First-principles data

Hf3GeN (Cmcm), -0.8% biaxial strain in the (100) plane | DFT (PBEsol) | calculated VBM–CBM gap: 0.00 eV
AlB2-type plutonium diboride (P6/mmm), +3% uniaxial strain along [0001], other dimensions held | hybrid DFT (HSE06) (remark: not the ground state) | calculated VBM–CBM gap: 0.00 eV
actinium(III) oxide (P-3m1), -1% biaxial strain in the (0001) plane | hybrid DFT (HSE06) | calculated VBM–CBM gap: 4.97 eV
tungsten diselenide (P-6m2), at 8 GPa | evGW@r2SCAN | calculated VBM–CBM gap: 1.51 eV [measured: WSe2 (P-6m2): optical gap 1.66 eV (film, 1 layer, 300 K, micro-photoluminescence)]
Ni5CuAl4 (P4/mmm), on the lattice of Ni5CuGa4 | revTPSS | calculated VBM–CBM gap: 0.00 eV
RuInSe4 (P2_1/c) | hybrid DFT (HSE06) | calculated VBM–CBM gap: 0.00 eV
CsGdS2 (P6_3/mmc) | hybrid DFT (HSE06) | calculated VBM–CBM gap: 2.85 eV
nickel | BLYP | calculated VBM–CBM gap: 0.00 eV [measured: band gap 0 eV (a metal, no gap)]